Computed values

## HfNbCN (#187), neutral vacancy on the Hf sublattice, 32-site supercell, all Δμ = 0 relative to the elemental phases
DFT (PBEsol) results
formation energy: 5.4 eV

## ordered GaSe₀.₅S₀.₅, neutral vacancy on the Se sublattice in a sheet, 48 atoms/cell
AM05 results
electron affinity: 3.7 eV

## CsMgCl₃ (#194)
DFT-LDA results
remark: doubtful: it includes the strain energy of another functional's geometry
formation energy: -2.2 eV/atom

## Ga₈PN₅As₂ (#44)
DFT (PBE) results
remark: doubtful: it includes the strain energy of another functional's geometry
energy of mixing from Ga4P3As and Ga4N3As in the Amm2 structure: 50.92 meV/atom

## ordered K₃AuSi₁.₅Ge₂.₅ (#6)
optB88-vdW results
remark: doubtful: it includes the strain energy of another functional's geometry
energy of mixing from K3AuGe4 and K3AuSi4 in the Pmmn structure: 7.003 meV/atom

## hcp Co
WC results
density of states within about 0.2 eV of the Fermi level: 0.893 states/eV per atom
mean Fermi velocity: 3.358 10⁵ m/s
spin polarisation near the Fermi level: -63.84 %
largest spin moment on one atom: 1.653 μB
experimental value: ordered moment 1.71 μB (powder, for Co)

## 2H-MoTe2 (P63/mmc), neutral Mo-on-Te antisite, 24-atom cell
rev-vdW-DF2 results
mean outward shift of the defect site's first shell of neighbours: -0.155 Å
largest shift of a host atom: 0.157 Å

## In₂AlPSb₂ (#44), (0 1 0)-oriented surface, thickness t = 11.0 Å
LAK results
electron affinity: 4.0 eV

## pyrite FeS2 (Pa-3)
DFT-LDA results
volume: 12 Å³/atom
experimental value: volume 13.24 Å³/atom (diffraction)

## Al₂GaAs₃ (#44), (0 1 0)-oriented surface, thickness t = 12.2 Å
HSE06@PBE results
theoretical smallest direct gap: 2.272 eV

## BAs, O substituting for As in a sheet, sublattice concentration 1/16
HSE06 hybrid DFT results
remark: doubtful: the run may have ended in a false, metastable or unconverged electronic or spin state
theoretical widest gap near the Fermi level: 1.044 eV
theoretical gap between filled and empty levels: 0.297 eV
net spin moment of the cell: 1 μB
largest spin moment on one atom: 0.091 μB

## ordered K₁.₅Na₀.₅TeO₃ (#147)
DFT-LDA results
hole mass (harmonic mean over directions): 2.042 m_e

## ZrN (#194), biaxially strained by +0.8% in the (0001) plane
DFT-LDA results
density of states within about 0.4 eV of the Fermi level: 0.256 states/eV per atom

## Al4P2AsSb (R3m)
PBEsol+D3 results
theoretical gap between filled and empty levels: 0.144 eV

## WP (#187), neutral vacancy on the P sublattice, 36 atoms/cell
DFT (PBEsol) results
mean outward shift of the defect site's first shell of neighbours: -0.013 Å
largest shift of a host atom: 0.060 Å

## TiMoAl₆ (#12), (0 1 0)-oriented surface, thickness t = 9.5 Å
DFT-LDA results
work function: 4.5 eV

## PdAu (#166), +1% in-plane biaxial strain, (0001)-oriented (pseudocubic {111})
r2SCAN meta-GGA results
remark: doubtful
density of states within about 0.4 eV of the Fermi level: 0.610 states/eV per atom

## β-InSe (P63/mmc), Bi substituting for Se, 1 in 16
PBE+rVV10L results
remark: doubtful
net spin moment of the cell: 0.321 μB
largest spin moment on one atom: 0.100 μB

## Ca₂Sn (#194)
DFT (PBEsol) results
density of states within about 0.4 eV of the Fermi level: 0.177 states/eV per atom

## CoAlO₃ (#148), (0001)-oriented surface, thickness t = 8.6 Å
DFT (PBE) results
electron affinity: 5.5 eV

## TiPtSi₂ (#26), (0 1 0)-oriented surface, thickness t = 14.0 Å
DFT (PBE) results
work function: 4.8 eV

## ordered KMgSb₀.₅As₀.₅ (#15)
HSEsol results
theoretical widest gap near the Fermi level: 1.847 eV
theoretical gap between filled and empty levels: 1.847 eV

## GaAl3N4 (C222), neutral N vacancy (next to 2 Al and 2 Ga), under -2.4% of biaxial strain in the (110) plane ({100} on the underlying cubic axes), 32-atom cell
HSEsol results
remark: doubtful: the run may have ended in a false, metastable or unconverged electronic or spin state
theoretical widest gap near the Fermi level: 2.311 eV
theoretical gap between filled and empty levels: 0.000 eV
net spin moment of the cell: 0.000 μB
largest spin moment on one atom: 0.000 μB
experimental value: Al0.75Ga0.25N (alloy, wurtzite, P63mc): band gap 5.25 eV (film, 300 K, deep-UV photoluminescence)

## ordered In₀.₅Ga₀.₅ (#221), (1 1 0)-oriented surface, thickness t = 7.5 Å
LDA (VWN) results
density of states within about 0.2 eV of the Fermi level: 0.469 states/eV per atom